DFT results

formula  space group  system  method  Curie temperature from linear response [K]  experiment
Fe₃Ni₄Al  I4/mmm  transition: Curie  r2SCAN linear response, Monte Carlo  1261  -
fct FePt  -  transition: Curie  r2SCAN linear response, Monte Carlo  893  Curie temperature = 750 K